r2SCAN meta-GGA predicts that triclinic ordered SrSnV$_{2}$W$_{0.5}$Mo$_{0.5}$O$_{11}$ [P1, #1] has a crystal density of 4.42 g cm⁻³, an E$_{compound}$ − E$_{competing}$ phases of 22 meV/atom and a crystal binding energy relative to isolated atoms of 5.75 eV/atom. r2SCAN meta-GGA gives triclinic NaPb$_{2}$LaSnSe$_{5}$ [P1, #1] a volume per atom of 28.9 A^3/atom. r2SCAN meta-GGA gives monoclinic Zr$_{2}$Mo$_{3}$Ge$_{4}$ [P2$_{1}$/c, #14] a formation energy from the elements of -0.49 eV/atom. r2SCAN meta-GGA predicts that monoclinic SrAg$_{6}$Al$_{4}$Ge$_{2}$O$_{12}$ [C2/m, #12] has a spectral width of the transparent region above the lowest plasmon frequency of 1.56 eV, a width of the photon-energy interval showing hyperbolic behaviour of 1.83 eV, a metric chroma (C*) of 55, a lightness in CIE L*a*b* colour space of 56, an a* value of 44 and a CIELAB b* of 33. Boltzmann equation in PET-MAD, on a structure that the potential relaxed and DFT didn't predicts that triclinic Sr$_{3}$HgHf$_{2}$TiSnO$_{12}$ [P1, #1] (temperature: 300) has a fractional contribution of the wave-like channel to κ$_{ph}$ at T = 300 K from the BTE using a machine-learning potential (MLP) of 37.52 %, a four-phonon scattering fraction for heat-carrying phonons at 300 K (BTE, MLIP) of 9.5 %, a mean free path above which phonons carry half of the heat at 300 K (Boltzmann transport, machine-learned potential) of 2.9 nm, a MLIP lattice thermal conductivity in the a direction at 300 K from the phonon BTE of 1.77 W/(m K), a lattice thermal conductivity κ$_{b}$ at 300 K from BTE calculations with an ML potential of 1.91 W/(m K) and a c-axis lattice thermal conductivity at 300 K from the Boltzmann transport equation with a machine-learned potential of 1.64 W/(m K). r2SCAN+rVV10 gives rhombohedral AlSi$_{8}$As [R3m, #160] a shear modulus of elasticity of 61 GPa and a Young's modulus E of 151 GPa. r2SCAN+rVV10 predicts that ScAlBr6 [R3] has a volume per atom of 28.5 A^3/atom. r2SCAN+rVV10 predicts that the (001) surface of Pb3La2Sn3S12 [Pmc21] has a γ$_{surf}$ of 0.64 J m⁻². r2SCAN meta-GGA gives a (10$\bar{1}$)-oriented monoclinic Sr$_{3}$LaCu$_{2}$Al$_{2}$O$_{10}$ surface [P2$_{1}$, #4] (remark: perhaps lowered by a distortion) a γ$_{surf}$ of 1.15 J m⁻². r2SCANh predicts that tetragonal Li$_{5}$Sc$_{4}$NbRh$_{4}$CdSn$_{5}$ [I$\bar{4}$, #82] has a formation energy from the elements of -0.66 eV/atom. r2SCAN meta-GGA gives orthorhombic Ge$_{4}$SiO$_{4}$TeSe$_{5}$ [C222$_{1}$, #20] a net spin moment of 0.00 Bohr magnetons per atom. r2SCAN meta-GGA gives cubic TmHO [F$\bar{4}$3m, #216] (remark: 4f moments left out) a net spin moment of 0.00 Bohr magnetons per atom. r2SCAN+U gives Ni2SiO4 [Pnma] a K$_{0}$ of 162 GPa. When Ni2SiO4 (Pnma) is measured, the bulk modulus is 163 GPa (olivine, single crystal, 300 K, high-pressure single-crystal XRD). r2SCAN+rVV10 predicts that Pb2SiS4 [Fddd] has a net spin moment of 0.00 Bohr magnetons per atom. r2SCAN+rVV10 predicts that monoclinic Ca$_{2}$(O$_{2}$)F$_{2}$ [P2$_{1}$/m, #11] has a K$_{0}$ of 100 GPa. Boltzmann equation in PET-OMat, on a structure that the potential relaxed and DFT didn't predicts that monoclinic CuHgO$_{2}$ [C2/m, #12] (temperature: 300, grain: 50) has a fractional contribution of the wave-like channel to κ$_{ph}$ at T = 300 K from the BTE using a machine-learning potential (MLP) of 1.20 %, a four-phonon scattering fraction for heat-carrying phonons at 300 K (BTE, MLIP) of 13.1 %, a mean free path above which phonons carry half of the heat at 300 K (Boltzmann transport, machine-learned potential) of 25.1 nm, a MLIP lattice thermal conductivity in the a direction at 300 K from the phonon BTE of 3.21 W/(m K), a lattice thermal conductivity κ$_{b}$ at 300 K from BTE calculations with an ML potential of 17.47 W/(m K) and a c-axis lattice thermal conductivity at 300 K from the Boltzmann transport equation with a machine-learned potential of 9.69 W/(m K). r2SCAN+rVV10 with the gap of HSE06, with independent particles predicts that Al2Te5 [I4/m] has a thin-film extinction coefficient (k) at λ = 365 nm of 2.33 and a film refractive index at 365 nm of 2.89. r2SCAN+rVV10 predicts that Al2GeSe [P-4m2] has a formation energy from the elements of -0.41 eV/atom. r2SCAN meta-GGA predicts that rhombohedral Mg$_{2}$Cu$_{3}$Al [R$\bar{3}$m, #166] (spin-orbit: if heavy) has an electrical resistivity due to phonon scattering at 300 K in the direction of highest conductivity (r²SCAN plus any spin-orbit coupling correction) of 4.85 uOhm cm, a ratio of worst-direction to best-direction resistivity in r2SCAN, after any SOC correction of 1.31, a phonon-limited resistivity at 77 K from the Ziman formula (r2SCAN, including any spin-orbit correction) of 0.75 uOhm cm, a temperature coefficient of the phonon-limited resistivity at 300 K (r2SCAN, with any spin-orbit correction) of 0.378 % per K, a r2SCAN Drude scattering time τ of electrons at 300 K, including any SOC correction of 21.7 fs and an unscreened free-carrier plasma energy (r2SCAN meta-GGA, any SOC correction included) of 6.25 eV. r2SCAN meta-GGA gives a (021)-oriented orthorhombic Lu$_{3}$S$_{4}$ surface [Cmmm, #65] a work function of 3.12 eV. r2SCAN meta-GGA predicts that monoclinic WAlGe [C2/c, #15] has a formation energy from the elements of 0.03 eV/atom. r2SCANh gives NiPt2O6 [C2/c] a formation energy from the elements of -0.63 eV/atom. first-order quasi-harmonic phonons in HSE06 (with r2SCAN's k-mesh correction) gives tetragonal GeO$_{2}$ a V(300 K) from first-order QHA with HSE06 of 9.36 A^3/atom, a proportion of the positive thermal expansion contribution cancelled by negative-Grüneisen phonons at 300 K in HSE06 of 0.00 %, a linear thermal expansion coefficient along the a axis at 300 K (HSE06) of 6.9 ppm/°C, an axial TEC (1/b)(db/dT) at 300 K from HSE06 of 6.9 ppm/°C, a thermal expansion coefficient along the c axis at 300 K (HSE06) of 1.7 ppm/°C and a CLTE in the direction of lowest expansion (HSE06, 300 K) of 1.7 ppm/°C. Measurements on it find a volume of 9.21 Å³/atom (diffraction), a linear thermal expansion coefficient of 7.01 10⁻⁶/K (tetragonal, in the basal plane, 300 K) and a linear thermal expansion coefficient of 1.61 10⁻⁶/K (tetragonal, along c, 300 K). r2SCAN+rVV10 predicts that a (010)-oriented orthorhombic ZnSnO$_{2}$ surface [Pca2$_{1}$, #29] has a γ$_{surf}$ of 0.19 J m⁻². r2SCAN meta-GGA predicts that a (2$\bar{1}$$\bar{1}$2)-oriented trigonal YSiAsO$_{6}$ surface [P312, #149] has a γ$_{surf}$ of 1.30 J m⁻². r2SCAN meta-GGA gives triclinic ZnAl$_{3}$GeN$_{5}$ [P1, #1] a theoretical band gap of 3.60 eV. r2SCAN meta-GGA predicts that rhombohedral ScHf$_{2}$TaC$_{4}$ [R$\bar{3}$m, #166] has a volume per atom of 12.2 A^3/atom. r2SCAN meta-GGA predicts that a (11$\bar{2}$6)-oriented rhombohedral KGa$_{3}$Al$_{2}$SnP$_{6}$ surface [R3m, #160] (remark: may be polar) has a γ$_{surf}$ of 0.84 J m⁻². r2SCAN+rVV10 gives Cd2InSbTe2 [Imm2] a volume per atom of 34.7 A^3/atom. r2SCAN+rVV10 predicts that HgPtTe2Cl2 [P3121] has a crystal density of 7.37 g cm⁻³ and an E$_{compound}$ − E$_{competing}$ phases of 22 meV/atom. G0W0 with spin-orbit coupling gives tetragonal ordered Mg$_{0.5}$Zn$_{0.5}$Se [P$\bar{4}$m2, #115] a theoretical band gap of 3.46 eV. r2SCAN meta-GGA gives hexagonal LaIr$_{2}$Au$_{3}$ [P6/mmm, #191] a volume per atom of 19.6 A^3/atom.